Simulation summary

* terbium indium sulfide Tb₃In₅S₁₂ (P2₁/m): HSE06 hybrid DFT formation energy per atom -1.29 eV/atom
* Mn2FeCr3O8 (R-3m), temperature: 300: HSE06 hybrid DFT Γ_4ph/Γ_total of heat-carrying modes (300 K, BTE, HSE06) 4.5 %, phonon MFP at 50% of cumulative κL at room temperature from the HSE06 Boltzmann transport equation 156.6 nm
* Sc2MoO6 (P42/mnm): r2SCAN meta-GGA lattice thermal conductivity κa at room temperature from r2SCAN BTE calculations 7.05 W m⁻¹ K⁻¹, κph(300 K) parallel to b from the Peierls–Boltzmann equation at the r²SCAN level 7.05 W m⁻¹ K⁻¹, lattice thermal conductivity along [001] at room temperature obtained by solving the BTE with r2SCAN force constants 7.26 W m⁻¹ K⁻¹, cutoff MFP giving half of the total lattice thermal conductivity at room temperature by the BTE with the r2SCAN meta-GGA 15.0 nm, isotopically pure average lattice thermal conductivity at room temperature (r2SCAN, BTE) 7.17 W m⁻¹ K⁻¹, 4ph scattering rate Γ_4ph normalised by the total rate for heat-carrying modes at room temperature (BTE with r2SCAN force constants) 12.0 %
* monazite-type BiPO₄ (P2₁/c): r2SCAN+rVV10 bulk elastic modulus 117 GPa [experimental value: bulk modulus 101 GPa (monazite-type monoclinic (phase II), 300 K, high-pressure powder XRD)]
* silver copper tin telluride AgCuSnTe₃ (P2₁/m): r2SCAN+rVV10 mean imaginary relative permittivity ε″ due to interband transitions in the 800–2500 nm range 31.6, average C_abs/V of a small sphere in water (λ = 700–1350 nm) 7.2 μm² per μm³, average C_abs/V of a small sphere in water (λ = 400–700 nm) 14.9 μm² per μm³
* tantalum niobium carbide TaNb₂C₂ (R3̄m), (011̄8) facet: r2SCAN meta-GGA vacuum work function 3.57 eV
* hafnium thallium carbide Hf₃TlC (Pm3̄m): r2SCAN+rVV10 density ρ 13.79 g/cc, E_coh per atom 6.46 eV/atom, density of states at the Fermi level 0.438 per eV per atom
* niobium silicide Nb₅Si₃ (I4/mcm): r2SCAN meta-GGA bulk elastic modulus 205 GPa
* Hf6ON2 (P-31m): r2SCAN meta-GGA density ρ 13.46 g/cc, E_hull (compound itself excluded from the hull) 44 meV atom⁻¹, E_coh per atom 7.14 eV/atom, density of states at the Fermi level 0.65 per eV per atom
* intermetallic Sc₆Ru₅Ag (P3̄m1): r2SCAN meta-GGA calculated energy gap 0.00 eV
* Sb₃O₃Se (R3̄): r2SCAN meta-GGA calculated energy gap 0.00 eV
* Ag₂ZnSiTe₄ (I4̄2m): perturbation theory (r2SCAN) high-frequency dielectric constant used as input to AMSET 9.7
* HfSBr (Pmmn): r2SCAN+rVV10 bulk elastic modulus 39 GPa
* NaAlGe (P4/nmm): r2SCAN meta-GGA cell volume per atom 21.0 A^3/atom [experimental value: volume 21.46 Å³/atom (diffraction)]
* Sr₂OTe (P4/nmm): r2SCAN meta-GGA bulk elastic modulus 47 GPa
* Ni₃Sb₂Te₂ (Cm): G0W0@r2SCAN G0W0 electron lifetime at 2 eV 6.5 fs, λ_IMFP of electrons at an energy of 2 eV (G0W0) 4.7 nm, λ_IMFP of electrons at an energy of 5 eV (G0W0) 2.36 nm, τh at 2 eV (G₀W₀) 5.4 fs, G0W0 hole inelastic mean free path at 2 eV 0.6 nm